Calculated properties

* HfSiC$_2$ in P6$_3$mc: LDA (remark: doubtful: it includes the strain energy of another functional's geometry) heat of formation 0.0 eV/atom
* CuBiSbCl in R3m, under 1 GPa: RPBE atomic volume 33 A^3/atom
* SiSb in P6$_3$/mmc: PET-OMat-S (machine-learned potential) heat of formation 0.3 eV/atom
* rock-salt InAs in Fm-3m: MACE-MPA-0 (machine-learned potential) heat of formation 0.0 eV/atom [experiment: InAs (F-43m): formation enthalpy -58.6 kJ/mol, or -0.304 eV/atom (298 K)]
* CaCN2 in R-3m: LDA average electron effective mass 0.58 m₀
* Sn3ZnO4, sheet, +3% biaxial strain in its plane: PBEsol orientationally averaged effective hole mass (harmonic average) 3.425 m₀, E$_{strained}$ − E$_{unstrained}$ 14.43 meV per atom, mean in-plane stress (σ$_{xx}$ + σ$_{yy}$)/2 (negative in compression) 2.117 N/m
* NiMo in P$\bar{6}$m2: EAM (force field) atomic volume 14 A^3/atom
* SiO$_2$ in P6$_2$22, biaxial ε$_∥$ = +1%, (0001) plane: Tersoff (force field) (remark: without LO-TO splitting) highest Γ-point phonon frequency 1234 cm⁻¹ [experiment: unstrained SiO2 (P42/mnm): highest zone-centre phonon 966.2 cm⁻¹ (Raman)]
* Mo2SSe3 in P-6m2, -0.75% biaxial strain in the (0001) plane: PET-MAD-S 1.6+D3(BJ) (machine-learned potential) E$_{strained}$ − E$_{unstrained}$ 1.428 meV per atom, direction-averaged in-plane stress σ$_{ip}$ (positive for tension) -1.557 GPa
* trigonal LiNbO$_3$: PBEsol calculated E$_g$ 3.5 eV [experiment: band gap 4.0 eV (approximate)]
* Y4P2Se3 in P-6m2, on the lattice of Y4P2S3: r²SCAN mean NN distance 2.735 Å, avg. NN distance at the Se site (4 neighbors) 2.669 Å
* RhCu$_3$ in Cmme: PBEsol density of states N(E) averaged over approximately E$_F$ ± 0.2 eV 0.712 states/eV per atom
* NiPS$_3$ in C2/m, biaxial ε$_∥$ = -1%, (001) plane: r²SCAN+rVV10 maximum first-shell bond length around phosphorus 2.164 Å, ε$_{zz}$ (z normal to the (001) plane) 0.375 %
* Sn$_2$Si$_3$C$_4$Ge in Cm: PBEsol (remark: doubtful: it relaxed to a cell whose proportions differ from the given one's by over 8%) heat of formation 0.5 eV/atom
* Ba2InAsO6 in P4/mmm: PBEsol lowest zone-centre optic mode frequency (negative when imaginary) -327.7 cm⁻¹
* LuTaO$_4$ in P$\bar{4}$m2: LDA atomic volume 11 A^3/atom [experiment: LuTaO4 (P2/c): volume 11.92 Å³/atom (diffraction)]
* Ge$_2$SSe in Amm2: LDA atomic volume 20 A^3/atom
* CoNi$_3$GeSi$_3$ in Pm: PBEsol atomic volume 12 A^3/atom
* WSiC$_2$ in P3m1, P3m1-ordered, unlike-pair fraction 12%: PBEsol heat of formation 0.2 eV/atom
* TlIn$_3$N$_4$ in P3m1: SevenNet-0 (machine-learned potential) atomic volume 17 A^3/atom
* TiSiO$_4$ in Cmmm: r²SCAN+rVV10 calculated E$_g$ 1.5 eV
* ZnSiN$_2$ in R3m: PET-MAD-S 1.6+D3(BJ) (machine-learned potential) incompressibility 192 GPa
* BaSrZrNbO$_6$ in P4mm, biaxial ε$_∥$ = -1.2%, (100) plane: PBE c-axis lattice parameter 8.213 Å, mass density 5.963 g cm⁻³, mean NN distance 2.209 Å, shortest bond length from Sr to its first coordination sphere 2.851 Å, maximum first-shell bond length around strontium 2.927 Å, ε$_{zz}$ (z normal to the (100) plane) 0.723 %
* ordered In0.5Ga0.5AlO3 in Cm, +1.5% equibiaxial strain in (100): PBE+D3(BJ) (remark: doubtful) orientationally averaged effective hole mass (harmonic average) 3.132 m₀
* LaScO$_3$ in P3m1: PBE orientationally averaged effective hole mass (harmonic average) 1.924 m₀
* simple cubic Si, under 10 GPa: PBE density of states N(E) averaged over approximately E$_F$ ± 0.2 eV 0.401 states/eV per atom, average electron speed at the Fermi level 13.30 10⁵ m/s
* SnGe$_5$C$_2$ in P3m1: rev-vdW-DF2 density of states N(E) averaged over approximately E$_F$ ± 0.2 eV 0.389 states/eV per atom
* LuYOsMg in F$\bar{4}$3m: PBE atomic volume 21 A^3/atom
* PtCu2 in C2/m: PBE density of states N(E) averaged over approximately E$_F$ ± 0.2 eV 0.472 states/eV per atom
* Cs$_4$BaBr$_6$ in R$\bar{3}$c, uniaxial ε_[11$\bar{2}$0] = +3.6%, ε$_⊥$ = 0: PBE average electron effective mass 0.39 m₀
* PtZnSn$_2$ in P$\bar{3}$m1: PBE atomic volume 22 A^3/atom
* La$_2$IrCuSb$_4$ in P$\bar{4}$m2: PET-OMat-S (machine-learned potential) atomic volume 25 A^3/atom